As measured, GaS (beta, hexagonal layered, P63/mmc) at ambient pressure has a band gap of 2.62 eV (single crystal, 10 K, optical transmission). When 2H-gallium(II) sulfide (at 4 GPa) is calculated with HSE06+D3, the computed bandgap is 2.04 eV. When Mg2CdSe3 (C2/m) is calculated with DFT (PBEsol), the E_f is -0.99 eV atom⁻¹. We ran PET-MAD-S 1.6 (machine-learned potential) on VRu2Ga (P42/mmc) and found that its bulk modulus B is 210 GPa. When C5FeO5 (C2/c) (-1% biaxial strain in the (001) plane) is calculated with HSE06+D3 (remark: doubtful), the hole effective mass (harmonic mean over directions) is 6.517 m0. When AlPd6Te (P4/mmm) is calculated with optB88-vdW, the E_f is -0.34 eV atom⁻¹. When NaLa2TlSe3S (Pm) is calculated with DFT (PBEsol), the cell volume per atom is 28.9 A^3/atom. When GdAuGe (P63/mmc) is calculated with PET-OMat-S (machine-learned potential), the elastic stiffness coefficient c44 is 41.84 GPa, the νH is 0.265, the polycrystalline longitudinal elastic wave velocity vl is 3.584 km s⁻¹, the polycrystalline shear wave velocity is 2.026 km s⁻¹ and the Debye temperature derived from elastic moduli is 239.0 K. We ran DFT-LDA on CrGa2 (P6/mmm) (remark: doubtful: it relaxed to a cell whose proportions differ from the given one's by over 8%) and found that its computed bandgap is 0.00 eV.